First-principles data

L12 LaPb3 | PBE | E_f: -0.5 eV/atom [experimental value: formation enthalpy = -229.3 kJ/mol (300 K, direct isoperibol calorimetry)]
Sr2MgMoO6 in I4/m | r²SCAN+rVV10 | E_f: -3.0 eV/atom
GaBAs2 in R3m, No. 160 | LDA (remark: doubtful: it includes the strain energy of another functional's geometry) | E_f: 0.0 eV/atom
L12 PdAu3 in Pm-3m | PBEsol | E_f: -0.1 eV/atom [experimental value: PdAu3 (alloy, Fm-3m): formation enthalpy = -0.082 eV/atom (298 K, direct reaction calorimetry)]
ZrScAg3Hg3 in Pm | r²SCAN | E_f: -0.2 eV/atom
niobium phosphide in I41md, No. 109 | PBEsol | E_f: -1.1 eV/atom
In2GaAlSb4 in P3m1, No. 156 | MACE-MPA-0 (machine-learned potential) | E_f: -0.1 eV/atom
BaGa4Sn in P3m1, No. 156 | PET-OMat-S (machine-learned potential) | E_f: -0.3 eV/atom
Nb2CN in C2/m, No. 12 | PBE | E_f: -0.8 eV/atom
ordered PdTe0.25Se1.75 in P3m1, No. 156 | PBEsol | E_f: -0.3 eV/atom
Ta4InTe4Se4 in F-43m, No. 216 | r²SCAN | E_f: -0.7 eV/atom
Pd6Si2Ge in P-6 | PET-OMAD-S (machine-learned potential) | E_f: -0.7 eV/atom
FeSbS in P21/c, No. 14 | PBE (remark: doubtful: it includes the strain energy of another functional's geometry) | E_f: -0.4 eV/atom
TiGePTe2 in R3m, sheet, 1 layer | LDA | E_f: -0.3 eV/atom
PdCo6AgIn4 in Pmm2 | LDA (remark: doubtful: it includes the strain energy of another functional's geometry) | E_f: 0.3 eV/atom
PdPt3 in Pm-3m | PET-OMAD-S (machine-learned potential) | E_f: 0.0 eV/atom
AlGa4AsSb4 in Cm, No. 8 | r²SCAN | E_f: -0.3 eV/atom
scandium tantalate in P21, No. 4 | PBE (remark: doubtful: it includes the strain energy of another functional's geometry) | E_f: -3.2 eV/atom
Ta2O5 in Cmmm | PW91 (remark: doubtful: it includes the strain energy of another functional's geometry) | E_f: -2.9 eV/atom [experimental value: Ta2O5 (phase not stated): formation enthalpy = -2090 kJ/mol, or -3.094 eV/atom (298 K)]
GeSb2SeTe3 in R3m | PBE (remark: doubtful: it includes the strain energy of another functional's geometry) | E_f: -0.2 eV/atom
CoCuSi2 in Pmc21, No. 26 | PBE (remark: doubtful: it includes the strain energy of another functional's geometry) | E_f: -0.2 eV/atom
H-lanthanum borate in P21/m, No. 11 | PBE | E_f: -3.1 eV/atom
cobalt distannide in I4/mcm, No. 140 | PBE | E_f: -0.1 eV/atom
germanium diselenide in Fdd2, No. 43 | PBE | E_f: -0.3 eV/atom [experimental value: GeSe2 (phase not stated): formation enthalpy = -93.2 kJ/mol (298.15 K)]
MnSnAs2O8 in C2/m, No. 12 | r²SCAN (remark: doubtful: it includes the strain energy of another functional's geometry) | E_f: -1.6 eV/atom
cadmium germanium nitride in R3m, No. 160 | PBE | E_f: 0.3 eV/atom
cadmium indium sulfide in I-4, No. 82 | rSCAN (remark: doubtful: it includes the strain energy of another functional's geometry) | E_f: -0.8 eV/atom
ZrTiGe2 in Amm2 | PBEsol (remark: doubtful: it includes the strain energy of another functional's geometry) | E_f: -0.6 eV/atom
Nb2CO2Se in P21, No. 4 | PBEsol | E_f: -1.2 eV/atom
SrPd4Pt in Cmmm, No. 65 | MACE-MPA-0 (machine-learned potential) | E_f: -0.4 eV/atom
NaO3Br in P213, No. 198 | PBE (remark: doubtful: it includes the strain energy of another functional's geometry) | E_f: -0.5 eV/atom [experimental value: formation enthalpy = -334.09 kJ/mol (298 K)]
TiNbCN in R3m, No. 160 | vdW-DF-C09 (remark: doubtful: it includes the strain energy of another functional's geometry) | E_f: -1.4 eV/atom